With GGA-PBE, we obtain for Cu$_2$InGaO$_4$ (P$\bar{3}$m1) (at 6 GPa) (remark: doubtful) a harmonic mean of the directional hole effective masses of 3.175 mₑ.
With GGA-PBE, we obtain for CoCuGe$_2$ (Pmn2$_1$) (-1% biaxial strain in the (100) plane) a mean density of states in a window of roughly ±0.2 eV centred on E$_F$ of 0.390 states/eV per atom.
Calculations on yttrium hafnate pyrochlore (at 8 GPa) with HSE06@PBE yield a calculated smallest valence-to-conduction band gap at the same k-point of 4.811 eV.
With GGA-PBE, we obtain for 2H-Si$_{0.5}$Ge$_{0.5}$ a lowest optical-branch frequency at the BZ center (negative for an imaginary mode) of 70.11 1/cm.
As measured, unstrained SnO2 (P42/mnm) has a volume of 11.91 Å³/atom (diffraction). Calculations on rutile stannic oxide (P4$_2$/mnm) (-0.8% biaxial strain in the (001) plane) with MACE-MPA-0 (machine-learned potential) yield a volume per atom of 12.4 Å³/atom.
With GGA-PBE, we obtain for Mg$_3$Cd$_3$Zn$_2$S$_8$ (C2/m) (at 3 GPa) (remark: doubtful) an electron effective mass of 0.27 mₑ.
Calculations on aluminium niobate (AlNbO$_4$) (Pbcn) (+1.2% biaxial strain in the (001) plane) with r²SCAN yield a largest Nb–ligand distance in the first coordination shell of 2.120 angstrom and a (001) out-of-plane strain of -1.031 %.
Calculations on ordered Sc$_{0.6}$Al$_{0.4}$N (R$\bar{3}$m) (+2.4% biaxial strain in the (0001) plane, other dimensions held) with GGA-PBEsol yield a calculated energy gap of 0.45 eV.
With LDA, we obtain for alpha-Zr (P63/mmc) a mean density of states in a window of roughly ±0.2 eV centred on E$_F$ of 1.032 states/eV per atom and a Fermi velocity averaged over the Fermi surface of 3.462 10⁵ m/s.
Calculations on WMo2 (P-3m1) with GGA-PBEsol yield an a of 4.438 angstrom, a cell parameter along the c axis of 2.720 angstrom, a ρ of 13.45 g/cc and an avg. NN distance r$_{NN}$ of 2.716 angstrom.
With rigid-ion Morse (force field), we obtain for titanium orthosilicate (TiSiO$_4$) (P2) a Voigt–Reuss–Hill shear modulus of 23.58 GPa, a Young's modulus E in the Hill approximation of 49.54 GPa, a ν$_H$ of 0.051, a polycrystalline longitudinal sound velocity of 4.471 km s⁻¹, a transverse sound velocity v$_t$ of the polycrystalline aggregate of 3.076 km s⁻¹ and an elastic Debye temperature θ$_D$ of 399.5 K.
With Tersoff (force field), we obtain for 51R-silicon carbide (+1.5% uniaxial strain along [0001], other dimensions held) a ΔE vs. the undeformed cell of 3.917 meV/atom and an axial stress under uniaxial loading (tensile positive) of 8.199 GPa.